Simulation summary

In2ScYN4 (space group P-1) was studied in mBJ, where its computed electronic band gap equals 1.9 eV.
GaBNAs (space group P-6m2) was studied in PBE+D3(BJ), where its mean atomic volume equals 17 A^3/atom.
Within r2SCAN, Ir5Ce (space group P6/mmm) (P = 20 GPa) is found to have a ΔV/V of -6.458 %.
Within PBE+U, Mn3ZrCa4O12 (space group Amm2) is found to have a computed band gap on the k-point mesh, which may exceed the true gap (0 if below 0.1 eV) of 0.00 eV.
Bi2SnSb2Te7 (space group P-3m1) was studied in PET-OMat-S+D3(BJ) (machine-learned potential), where its mean atomic volume equals 32 A^3/atom.
As measured, Fe (Im-3m) has a longitudinal speed of sound of 5.85 km/s (polycrystal, 293 K), a transverse speed of sound of 3.2 km/s (isotropic average) and a Debye temperature of 457 K (calorimetric, from low-temperature heat capacity). fcc Fe (space group Fm-3m) was studied in SevenNet-l3i5 (machine-learned potential) (remark: not the ground state), where its longitudinal sound speed in the polycrystalline material equals 4.966 km/s, its transverse acoustic velocity vT in polycrystalline form equals 2.812 km/s and its Debye temperature derived from elastic moduli equals 423.1 K.
CdHgSTe (space group P3m1) was studied in Stillinger-Weber (force field), where its elastic constant C44 equals 21.16 GPa.
Within PBEsol, AlGaO3 (space group R3c) is found to have a mean atomic volume of 9 A^3/atom.
Within LDA, Ge4SSe3 (space group Pm) (+3.6% biaxial strain in the (001) plane, other dimensions held) is found to have an orientationally averaged effective hole mass (harmonic average) of 0.611 m₀.
HfSr2Si2O8 (space group P4bm) was studied in SevenNet-l3i5 (machine-learned potential), where its mean atomic volume equals 15 A^3/atom.
Within HSE06@PBE, SnZrSr2O6 (space group Fm-3m) is found to have a computed electronic band gap of 6.0 eV.
CdHgSeTe (space group Pmm2) ((010) in-plane biaxial strain of -1.5%) was studied in PBEsol+D3(BJ), where its mean atomic volume equals 30 A^3/atom.
Within PBEsol, InGaN2 (space group P3m1) is found to have a mean atomic volume of 13 A^3/atom.
Within PBE, SnGe9Si6 (space group P3m1) (+0.5% uniaxial strain along [0001]) is found to have a unit-cell parameter a of 4.020 Å, a c of 26.58 Å, a density ρ of 4.200 g cm⁻³, a mean distance to the closest neighbouring atom of 2.454 Å, a minimum first-shell distance around Ge of 2.411 Å and a distance from Ge to its farthest first-shell neighbor of 2.572 Å.
KAgZrS3 (space group Cmcm) was studied in PBE, where its mean atomic volume equals 24 A^3/atom.
ordered Ga0.25Al0.75N (space group P-43m) ((001) in-plane biaxial strain of +1.6%) was studied in PET-OMat-S (machine-learned potential), where its mean atomic volume equals 11 A^3/atom.
Within PBEsol, Sr3TiO5 (space group I4/mcm) is found to have a density ρ of 4.843 g cm⁻³, a mean distance to the closest neighbouring atom of 2.139 Å, a unit-cell parameter a of 6.852 Å, a c of 11.41 Å and a mean radius of the first coordination shell around the strontium site of 2.729 Å.
PtMnSr2O6 (space group P4/mmm) was studied in PW91, where its computed electronic band gap equals 0.0 eV.
V2InLiO6 (space group P4/mmm) was studied in PBEsol, where its density ρ equals 5.071 g cm⁻³, its mean distance to the closest neighbouring atom equals 2.010 Å, its unit-cell parameter a equals 3.716 Å, its c equals 7.580 Å and its average distance from the Li site to its 12 nearest neighbors equals 2.640 Å.
Within PBE, Zn5S4Se (space group R3m) (-2.25% uniaxial strain along [11-20]) is found to have a mean atomic volume of 21 A^3/atom.
Within r2SCAN, K4Cd2CS2 (space group P4/mmm) is found to have a mean atomic volume of 27 A^3/atom.
V3NbS4Se4 (space group P3m1) (lattice parameters set to NbMo3S4Se4 values) was studied in LDA, where its magnetic moment equals 0.2 μB/atom.
Within PBE, Pt3NiSi4 (space group Pm) ((100) in-plane biaxial strain of +1%) is found to have a mean atomic volume of 15 A^3/atom.
In experiments on Ni3TeO6 (R3), a = 5.103, c = 13.755 Å (diffraction). Within PBEsol, Ni3TeO6 (space group R3) (remark: not the ground state) is found to have a unit-cell parameter a of 5.088 Å, a c of 13.67 Å, a density ρ of 6.498 g cm⁻³ and a mean distance to the closest neighbouring atom of 1.981 Å.